Crystal; Space group; Method; Result; measured
LiTaMoO6; Pbcn; r²SCAN; magnetic moment 0.00 μB per atom; -
SrMg₅As₄; P3̄m1, No. 164; HSE06; calculated E_gap 1.66 eV; -
Ba₂PbMoO₆; R3, No. 146; HSE06; "calculated direct gap Eg^dir 2.31 eV; calculated band-gap energy (incl. SOC) 2.20 eV"; -
CsLiRe₂O₈; P3̄m1, No. 164; r²SCAN; formation energy -2.02 eV per atom; -
Rb2CaSiO4; I-4; HSE06; calculated E_gap 5.11 eV; -
Al₃B₄N; Cm, No. 8; PBEsol, quasi-harmonic to first order; "mean linear thermal expansivity at 300 K calculated with the PBEsol functional 5.5 ×10⁻⁶ K⁻¹; DFT-PBEsol average linear TEC in the range 300–1000 K 8.0 ×10⁻⁶ K⁻¹; thermodynamic Gruneisen parameter γth from PBEsol at T = 300 K 1.05"; -
Na₂TiMoO₆; R3, No. 146; HSE06; calculated E_gap 4.75 eV; -
cesium lead triiodide; Cmcm, No. 63; an optimally tuned hybrid (PBE-based); "tuned short-range exact-exchange admixture 43.2 %; spread of the Wannier function used for tuning 2.58 Å²"; -
MgNiGa5; P4/mmm; r²SCAN; cell volume per atom 16.2 A^3/atom; -
La₃Th; I4/mmm, No. 139; r²SCAN+rVV10; cell volume per atom 34.0 A^3/atom; -
SrGeB₂O₆; P1, No. 1; HSE06; calculated E_gap 6.42 eV; -
NaCa₂N; P3̄m1, No. 164; LDA; "ρ_calc 1.97 g/cm³; N(EF) 0.35 per eV per atom"; -
KCuSe; P6₃/mmc, No. 194; HSE06; calculated E_gap 1.35 eV; -
BaZnSb₂; I4/mmm, No. 139; r²SCAN+rVV10; "photon-energy span of the hyperbolic band 1.14 eV; C* (CIE L*C*h) 16; lightness L* 62; a* value 3; yellowness (b*) -16; minimum ħω_p over polarizations 0.72 eV"; -
Ba3Ga2N4; Pnna; HSE06; calculated E_gap 2.63 eV; -
RhNbO₄; I4₁md, No. 109; r²SCAN+rVV10; formation energy -2.11 eV per atom; -
γ-Sr₂GeSe₄; -; r²SCAN+rVV10; "ρ_calc 4.66 g/cm³; formation energy with respect to competing phases -12 meV per atom; cohesive energy 4.19 eV per atom"; density = 4.66 g/cm³ (orthorhombic, calculated from lattice parameters)
Rb3TaO4; C2; r²SCAN; low-frequency dielectric constant 6.3; -
chalcopyrite-type NaPN₂; -; r²SCAN+rVV10; "ρ_calc 3.20 g/cm³; formation energy with respect to competing phases -227 meV per atom; cohesive energy 4.42 eV per atom"; -
NbSiP; P4/nmm; PBEsol, fully quasi-harmonic; fully quasi-harmonic average linear thermal expansivity at 300 K using the PBEsol functional 6.7 ×10⁻⁶ K⁻¹; -
La₂Cu; P6₃/mmc, No. 194; GGA-PBEsol; "ρ_calc 6.38 g/cm³; N(EF) 1.69 per eV per atom"; -
NaAlF4; R-3m; r²SCAN; cell volume per atom 13.4 A^3/atom; NaAlF4 (Cmcm): volume = 11.86 Å³/atom (293 K, diffraction)
LiCuS; Cmcm, No. 63; HSE06; calculated direct gap Eg^dir 2.87 eV; -
LiCaYN2; P3m1; r²SCAN+rVV10; "lowest Γ-point optical vibrational wavenumber 144 1/cm; wavenumber of the highest vibrational mode at the Brillouin zone center with TO–LO splitting 590 1/cm; mean polar phonon frequency 226 1/cm"; -
KCrSnS₄; Pm, No. 6; HSE06; calculated E_gap 2.01 eV; -
NbTcRhGa; F4̄3m, No. 216; r²SCAN; cell volume per atom 14.8 A^3/atom; -
Lu₂NCl₂; P3̄m1, No. 164; r²SCAN+rVV10; "ρ_calc 7.67 g/cm³; formation energy with respect to competing phases -23 meV per atom; cohesive energy 5.61 eV per atom; N(EF) 0.22 per eV per atom"; -
BaOs₂P₂; I4/mmm, No. 139; optB86b-vdW; formation energy -0.69 eV per atom; -
MgPtSn; F4̄3m, No. 216; r²SCAN; formation energy -0.73 eV per atom; -
Na₂CdSn; P6₃/mmc, No. 194; r²SCAN with spin-orbit coupling; signed inversion gap at the r2SCAN level (positive if normal, negative if inverted) -0.09 eV; -
Tl₃SbS₃; R3m, No. 160; r²SCAN+rVV10; formation energy -0.37 eV per atom; -
TeO3; R-3c; r²SCAN, of the electrons alone, at long wavelengths; "index of refraction (n) 2.130; double refraction 0.112"; -